DFT results

Compound & Symmetry & System & measured & Functional & Remark & Highest optical phonon frequency at Γ [cm⁻¹] \\
\hline
AlInSe3 & C2/m & pressurized to 1.5 GPa & - & rVV10 & without LO-TO splitting & 371 \\
TaNiCu4 & F-43m & - & - & PBEsol & without LO-TO splitting & 419 \\
gray Se & - & +1.12% [0001]/[1-100] shear strain & unstrained Se (trigonal, P3121): highest zone-centre phonon = 237 cm⁻¹ (A1 Raman) & r²SCAN+D3(BJ) & without LO-TO splitting & 234 \\
As3B2Ga & P3m1 & lattice fixed to that of GaB2P3 & - & PBEsol & without LO-TO splitting & 756 \\
Zn8SeTe7 & P3m1 & -1% biaxial strain in the (10-10) plane & - & Stillinger-Weber (force field) & without LO-TO splitting & 306 \\
Fe2Ti3Zn & P4/mmm & pressurized to 7.5 GPa & - & HSEsol & without LO-TO splitting & 395 \\
GaRhZn2 & P4/mmm & - & - & PET-MAD-S 1.6 (machine-learned potential) & without LO-TO splitting & 219 \\
MoPdTi2 & P4/mmm & - & - & EAM (force field) & without LO-TO splitting & 243 \\
MgSeTe4Zn4 & Imm2 & - & - & r²SCAN+D3(BJ) & without LO-TO splitting & 311 \\
Al4BiNP2 & P-4m2 & - & - & HSE06 & without LO-TO splitting & 495 \\
Tl3VO4 & Imm2 & +1.5% uniaxial strain along [100] & - & r²SCAN & without LO-TO splitting & 831 \\
normal spinel O4SnZn2 & Fd-3m & lattice fixed to that of Zn2PbO4 & unstrained O4SnZn2 (inverse spinel, Fd-3m): highest zone-centre phonon = 667 cm⁻¹ (ceramic, 300 K, Raman spectroscopy) & MACE-MPA-0 (machine-learned potential) & without LO-TO splitting & 576 \\
GeIn2MgN4 & I-42m & - & - & PBEsol & without LO-TO splitting & 677 \\
CaGeIr2Si & I4mm & -1% (100) biaxial strain & - & PET-OMat-S (machine-learned potential) & without LO-TO splitting & 410 \\
CrNb3 & Immm & - & - & HSE06 & without LO-TO splitting & 258 \\
InNaSe2 & P-3m1 & - & - & PBEsol & without LO-TO splitting & 211 \\
ordered VW0.5Mo0.5 & Fm-3m & pressurized to 6 GPa & - & HSE06 & without LO-TO splitting & 312 \\
AlAsNSc & R3m & lattice fixed to that of GaAlNAs & - & r²SCAN & without LO-TO splitting & 751 \\
As2CaMn2 & P-3m1 & +3% (0001) biaxial strain & - & SevenNet-l3i5 (machine-learned potential) & not the ground state; without LO-TO splitting & 236 \\
AuMg4Pd2Rh & R-3m & under uniaxial strain of +2% in the [0001] direction & - & PET-MAD-S 1.6 (machine-learned potential) & without LO-TO splitting & 292 \\
F6HfZn & R-3 & lattice fixed to that of ZnTiF6 & - & r²SCAN & without LO-TO splitting & 650 \\
Br3ClCs2Hg & Immm & (100) in-plane biaxial strain of +1%, no out-of-plane cell relaxation & - & r²SCAN & without LO-TO splitting & 176 \\
In3As2Sb & P3m1 & - & - & PBEsol & without LO-TO splitting & 207 \\
AsIn4P2Te & Cmmm & - & - & MACE-MPA-0 (machine-learned potential) & without LO-TO splitting & 190 \\